First-principles data

Crystal & Space group & System & Method & Remark & Computed band gap [eV] & observed \\
\hline
Mg2CdZnTe4 & P-4m2 & under 3 GPa pressure & DFT-HSE06 & - & 2.64 & - \\
In4S5Te & C2/m & - & DFT-HSE06 & - & 0.22 & - \\
AgAlO2 & Pna21 & - & DFT (LDA) & - & 0.85 & band gap 2.95 eV (powder) \\
La4SeS3F4 & Fmm2 & - & DFT-HSE06 & - & 2.45 & - \\
ZnSnSbP & Cc & - & DFT-HSE06 & - & 0.88 & - \\
GeCl3 & R-3 & on the lattice of SiCl3 & SCAN+rVV10 & - & 3.83 & - \\
MgPdGa & I4mm & - & DFT-HSE06 & - & 0.00 & - \\
ZrTi2S2Se4 & P3m1 & on the lattice of ZrSn2S2Se4 & optB86b-vdW & doubtful: the gap is so narrow that the bands may be crossed or inverted & 0.10 & - \\
lead dioxide & C2/m & under 6 GPa pressure & DFT-PBEsol & - & 0.00 & PbO2 (β, P42/mnm) at ambient pressure: optical gap 1.7 eV \\
Zn2SSe & P-4m2 & at 3 GPa & DFT-HSE06 & - & 2.86 & - \\
HfTiSe2Te2 & P2/m & uniaxial [010] strain of -2% & rVV10 & - & 0.00 & - \\
face-centered cubic silver & - & ε_biax = +0.75% in the (110) plane & DFT-HSE06 & - & 0.00 & unstrained Ag (Fm-3m): band gap 0 eV (a metal, no gap) \\
MgCdZn3Se5 & R3m & on the lattice of MgCdZn3S5 & DFT-HSE06 & - & 2.49 & - \\
Cd4S3Se & I4/mmm & uniaxial [100] strain of +2% & HISS & - & 1.22 & - \\
VCr3S6 & R-3 & - & HISS & not the ground state & 1.96 & - \\
beryllium selenide & P4/nmm & - & HSE06+D3 & - & 3.59 & BeSe (adamantine, F-43m): band gap 4.3 eV (300 K) \\
10H-ZnS & P63mc & +1.5% biaxial strain in the (11-20) plane, other dimensions held & DFT-PBEsol & - & 1.92 & unstrained ZnS (β, zincblende, F-43m): band gap 3.84 eV \\
Nb2WSi6 & C222 & in the V2WSi6 lattice & OFR2 & - & 0.00 & - \\
HgZn2SSe2 & Imm2 & - & evGW@r2SCAN & - & 1.52 & - \\
Ba2Zn & Amm2 & - & DFT-r2SCAN & - & 0.00 & - \\
TlInSeBr6 & I-4 & - & N12-SX & - & 2.27 & - \\
Ti2PdAl3 & R-3m & in the Zr2PdAl3 lattice & PBEsol+DMFT & - & 0.00 & - \\
Bi4O7 & P-1 & +3% biaxial strain in (100), no Poisson relaxation & DFT-HSE06 & - & 2.24 & unstrained Bi4O7 (P-1): band gap 1.89 eV (optical gap quoted from earlier work) \\
Ca4N2ClI & R-3m & - & r2SCAN+D4 & - & 2.69 & - \\
Li2MgGeSe2S2 & C2 & - & WC & - & 2.32 & - \\
TiNi5Al4 & P4/mmm & in the ScNi5Al4 lattice & HISS+SOC & - & 0.00 & - \\
V2TeSe3 & P-3m1 & - & DFT (LDA) & - & 0.00 & - \\
K4H3F & I4/mmm & - & MN12-L & - & 3.41 & - \\
ScPdAs & F-43m & - & DFT-HSE06 & - & 0.78 & - \\
InAl2As3 & Imm2 & under 4 GPa pressure & WC & - & 1.19 & - \\
tetragonal YOF & P4/nmm & - & CAM-B3LYP & - & 9.65 & YOF (R-3m): band gap 7.2 eV (powder) \\
ScRh2Pt & P4/mmm & - & DFT-HSE06 & - & 0.00 & - \\